We ran HSE06 hybrid DFT on the (11-20) surface of CaAgF3 in R3c (5.9 Å film) and found that its ionization energy is 7.01 eV. We ran B1WC on Cu2MgZnP4O14 in #5 and found that its magnetic moment is 0.09 μB per atom. When Mg4ZrAg5 in P4/mmm is calculated with AM05, the density of states within about 0.2 eV of the Fermi level is 0.471 states/eV per atom. We ran r2SCAN meta-GGA on the (001) surface of Mg3Zr4 in I4/mmm (16.9 Å film) and found that its surface energy is 0.96 J/m². We ran r2SCAN meta-GGA on substitutional Hf on the Ta site (Hf_Ta) (3-fold site) in hexagonal perovskite Ba5Ta4O15 (substituted fraction x = 1/4) and found that its calculated widest gap near the Fermi level is 3.191 eV and its calculated gap between filled and empty levels is 0.000 eV. As measured, undoped Ba5Ta4O15 (P-3m1) has a band gap of 3.98 eV (powder, UV-vis diffuse reflectance). When Li substituting for Ti in L12 TiPd3 in Pm-3m (1 in 8) is calculated with DFT (PBEsol) (remark: doubtful: the average over energy may be far from the value at the Fermi level itself, and can even change the other way), the density of states within about 0.4 eV of the Fermi level is 0.433 states/eV per atom. We ran r²SCAN+SOC on the (110) surface of Hf5In in P4/mmm (8.8 Å film) (remark: doubtful: it includes the strain energy of another functional's geometry) and found that its surface energy is 1.71 J/m². When Nb2VRu6Zn3 in #71 is calculated with HSE06 hybrid DFT, the calculated band gap is 0.00 eV. When Zr2S3 in #148 is calculated with MACE-MPA-0 (machine-learned potential), the volume is 21.0 Å³ per atom. We ran DFT (PBEsol) on a neutral As vacancy (next to 4 Ga) in InGa3P2As2 in Pmm2 (32-atom cell) (remark: doubtful) and found that its net spin moment of the cell is 0.406 μB and its largest spin moment on one atom is 0.051 μB. When a neutral interstitial Ar atom (Ar_i) in ScRu2P2 in #139 (25-atom simulation cell, with respect to the elemental phases) is calculated with optB86b-vdW (remark: doubtful: it includes the strain energy of another functional's geometry), the formation energy is 8.56 eV. We ran HSE06+D3(BJ) on substitutional S on the As site (S_As) in Hg3As2Cl2 in #2 (substituted fraction x = 1/10) and found that its calculated gap between filled and empty levels is 0.000 eV.